* Li2ScTaCo4 (space group R-3m), on the lattice of Li2ScTaRh4: DFT-PBE average nearest-neighbor distance ⟨dNN⟩ 2.565 Å, mean distance between the Co site and its first-shell neighbors 2.765 Å
* Li2SnWO6 (space group No. 83): DFT-r2SCAN calculated minimum direct energy gap 3.155 eV
* Al3PAs2 (space group No. 119): DFT (LDA) elastic stiffness coefficient c13 58.52 GPa, elastic stiffness coefficient c33 118.9 GPa, elastic stiffness coefficient c44 57.92 GPa, Poisson's ratio (Voigt–Reuss–Hill average) 0.261, HV (empirical estimate) 6.787 GPa, polycrystalline longitudinal sound velocity 6.424 km s⁻¹
* C54 titanium digermanide (space group No. 70), biaxially strained by -0.75% in the (001) plane: DFT-PBEsol atomic volume 15.3 Å3/atom; vs measured: unstrained TiGe2 (Fddd): volume = 15.97 Å³/atom (diffraction)
* MgZnAsCl (space group P3m1), at 4.5 GPa: DFT-r2SCAN (V − V0)/V0 -16.30 %
* PbCl2-type ytterbium dihydride, +1% uniaxial deformation along [100]: DFT-PBEsol static k value 9.2
* La2Lu2N3F3 (space group No. 6), biaxially strained by +2% in the (001) plane: DFT-PBEsol E_strain 5.794 meV/atom, mean in-plane stress σ∥ (positive = tensile) 3.148 GPa
* RbSrBr2I (space group P4/mmm): PBE+SOC formation energy from the elements -1.92 eV atom⁻¹